DFT results

[DFT (PBEsol)] ringwoodite (Mg2SiO4), under uniaxial strain of +2% in the [001] direction: atomic volume = 9.5 A^3/atom; vs observed: unstrained Mg2SiO4 (Fd-3m): volume = 9.36 Å³/atom (diffraction)
[PET-OMat-S (machine-learned potential)] orthorhombic ordered Zr0.5Ti0.5Si2 (F222), under uniaxial strain of +2.4% in the [100] direction: E(ε) − E(0) = 6.820 meV atom⁻¹, uniaxial stress (tension positive) = 5.724 GPa
[PET-OMat-S (machine-learned potential)] CdBe4SSe4 (Imm2) (remark: without LO-TO splitting): maximum zone-center phonon frequency (no LO-TO splitting) = 581 1/cm
[optB88-vdW] Pt8GeSi7 (Cm): calculated bandgap = 0.00 eV
[r2SCAN meta-GGA] monoclinic ordered Hf0.25Zr0.75O2 (C2/m), at p = 8 GPa: electron band mass = 0.86 m0
[PET-OMAD-S (machine-learned potential)] hexagonal Ga3NO3 (P6_3/m), biaxial ε∥ = +0.5%, (0001) plane: atomic volume = 13.2 A^3/atom
[DFT (PBE)] NdS (Fm-3m): ΘD (elastic) = 286.6 K
[PBE+D3(BJ)] trigonal ordered InTe0.25Se0.5S0.25 (P3m1): atomic volume = 29.8 A^3/atom
[DFT (PBE)] rhombohedral La5YO9 (R3): atomic volume = 16.1 A^3/atom
[SevenNet-0 (machine-learned potential)] tetragonal RuCoNiSi6 (I4mm), at p = 3 GPa: atomic volume = 13.6 A^3/atom
[DFT (PBEsol)] AlYO3 (P3m1), at 2 GPa: calculated bandgap = 2.99 eV
[PBE0@PBE] ordered W0.5Mo0.5S2, freestanding sheet, -0.5% in-plane biaxial strain: electron affinity (EA) = 3.38 eV
[DFT-LDA] Co4InTl (P-6m2): ρ_calc = 11.56 g/cm3, average nearest-neighbour interatomic distance = 2.462 Å, cell parameter a = 4.277 Å, c lattice constant = 5.031 Å, average nearest-neighbor distance at the 11-coordinate Tl site = 2.651 Å
[HSE06 hybrid DFT] tetragonal WS3 (P-42_1m): calculated bandgap = 1.38 eV
[PET-OMat-S (machine-learned potential)] monoclinic ordered Hf0.25Ti0.75O2 (C2/m): atomic volume = 11.2 A^3/atom
[DFT-LDA] cubic ordered BaZr0.5Ti0.5O3 (Fm-3m): directional harmonic mean hole mass ⟨1/mh*⟩⁻¹ = 1.131 m0